Computed values

With PBEsol, we obtain for cubic Li₂MgPb (space group Fm3̄m, No. 225) (remark: without LO-TO splitting) a top optical phonon of 336 cm-1. Calculations on rhombohedral ordered GaP₀.₆As₀.₄ (space group R3m, No. 160) with GFN1-xTB (tight binding) (remark: without LO-TO splitting) yield a top optical phonon of 336 cm-1. Calculations on orthorhombic HgCdSSe (space group Pmm2, No. 25) (using the HgZnSSe cell parameters) with LDA (remark: without LO-TO splitting) yield a top optical phonon of 318 cm-1. With PBEsol, we obtain for orthorhombic TiSO₅ (space group Pnma, No. 62) a volume of 13.7 Å³/atom. Experiment gives it a volume of 12.95 Å³/atom (298 K, diffraction). Calculations on orthorhombic ordered WS₁.₅Te₀.₅ (space group Imm2, No. 44) ((010) in-plane biaxial strain of +2.4%) with PBE yield a calculated band gap of 0.18 eV. With PET-OMat-S (machine-learned potential), we obtain for monoclinic OsRu₃P₈ (space group C2/m, No. 12) an energy of formation of -0.60 eV/atom. Calculations on Sc7InN8 (space group C2/m) (+1% biaxial strain in the (010) plane) with WC yield a calculated band gap of 0.40 eV. With PBEsol, we obtain for In6PAs2Sb3 (space group P3m1) a lattice constant a of 4.433 Å, a lattice constant c of 21.74 Å, a density of 5.542 g/cm³ and a mean distance to the nearest neighbour of 2.682 Å. Calculations on monoclinic PbGe₄SiN₈ (space group C2/m, No. 12) with PET-OMat-S (machine-learned potential) yield a lowest optical phonon at the zone centre (negative if imaginary) of 91.35 cm⁻¹. With PBE, we obtain for monoclinic TaVMoSi₆ (space group P2, No. 3) (1.5 GPa) a density of states within about 0.2 eV of the Fermi level of 0.404 states/eV per atom. Calculations on Mg2SSe (space group P-4m2) (-0.5% uniaxial strain along [110]) with vdW-DF2 yield a calculated smallest direct gap of 2.705 eV. With PBEsol, we obtain for orthorhombic MnCoNi₂ (space group Pmmm, No. 47) (+1.5% biaxial strain parallel to (010), zero out-of-plane strain) a calculated band gap of 0.00 eV. With CHGNet 0.3.0 (machine-learned potential), we obtain for orthorhombic Al₃PAs₂ (space group Imm2, No. 44) (6 GPa) (remark: without LO-TO splitting) a top optical phonon of 344 cm-1. Calculations on orthorhombic Ga₅P₂As₂Sb (space group Imm2, No. 44) with PET-MAD-S 1.6 (machine-learned potential) yield a shear modulus (Hill average) of 41.79 GPa, a Young's modulus (Hill average) of 103.3 GPa, a Poisson's ratio (Hill average) of 0.236, a Vickers hardness (empirical estimate) of 6.311 GPa, a longitudinal speed of sound in a polycrystal of 4.939 km/s and a transverse speed of sound in a polycrystal of 2.903 km/s. Calculations on trigonal Au₅CuSn₆ (space group P3̄m1, No. 164) with LDA yield a volume of 21.3 Å³/atom. Calculations on rhombohedral Hf₂Zr₂WC₅ (space group R3̄m, No. 166) ((0001) in-plane biaxial strain of -0.5%) with PET-OMAD-S (machine-learned potential) yield an energy relative to the unstrained cell of 0.925 meV/atom and a mean in-plane stress, positive in tension of -2.509 GPa. With PET-OMat-S (machine-learned potential), we obtain for rhombohedral ordered In₀.₄Ga₀.₆P (space group R3m, No. 160) ((0001) in-plane biaxial strain of -1.5%) a volume of 22.6 Å³/atom. With rSCAN, we obtain for tetragonal LiCoO₂ (lithium cobalt dioxide) (space group P4/mmm, No. 123) a net moment of 0.76 μB/atom. Calculations on monoclinic Pt₂CoIrSi₄ (space group Pm, No. 6) with PET-OMat-S (machine-learned potential) yield a bulk modulus of 190 GPa. Calculations on MnBi (space group P63/mmc) (spins alternating (10-10) planes) with RPBE yield a net moment of 0.00 μB/atom. As measured, MnBi (low-temperature phase (LTP), P63/mmc) has a saturation moment per atom of 1.9 μB (low temperature, approximate, magnetometer). Calculations on TiCrO2Br2 (space group Pmm2) (on the lattice of TiCrO2Cl2) with vdW-DF-cx+U yield a calculated band gap of 0.00 eV. With PBE, we obtain for monoclinic GeSi₂N₄ (space group Cc, No. 9) (-1.6% axial strain in the [010] direction) a volume of 10.3 Å³/atom. Calculations on TaNbC2 (space group Pmm2) with PBE yield a calculated band gap of 0.00 eV. With PBE+D4, we obtain for rhombohedral LiPF₆ (lithium hexafluorophosphate) (space group R3̄, No. 148) a calculated band gap of 7.72 eV. Calculations on orthorhombic NaLaZr₂O₆ (space group Imm2, No. 44) (-1% axial strain in the [010] direction) with PBEsol yield a lowest optical phonon at the zone centre (negative if imaginary) of -56.81 cm⁻¹, a mean electronic relative permittivity of 4.844 and a long-wavelength refractive index (mean over directions) of 2.201. Calculations on monoclinic Ge₂Sb₂S₅ (space group Cm, No. 8) with LDA yield a volume of 22.2 Å³/atom. Calculations on 2H-Si₀.₅Ge₀.₅ with PET-OMAD-S (machine-learned potential) yield an energy relative to the Cm structure of 4.48 meV/atom. With revPBE, we obtain for rock-salt ZrN (space group Fm-3m) a density of states within about 0.2 eV of the Fermi level of 0.344 states/eV per atom and a mean Fermi velocity of 9.952 10⁵ m/s. Calculations on monoclinic ordered Hf₀.₅Ti₀.₅O₂ (space group P2/c, No. 13) with PBEsol yield a volume of 10.4 Å³/atom. Calculations on tetragonal TiSi₄C₅ (space group I4̄m2, No. 119) with GFN1-xTB (tight binding) yield an elastic Debye temperature of 791.6 K. Calculations on BaSrZrSnO6 (space group F-43m) with PBE yield a volume of 14.4 Å³/atom. Calculations on hexagonal SiP₂O₇ (silicon diphosphate) (space group P6₃/m, No. 176) with MACE-MPA-0 (machine-learned potential) yield an energy of formation of -2.48 eV/atom.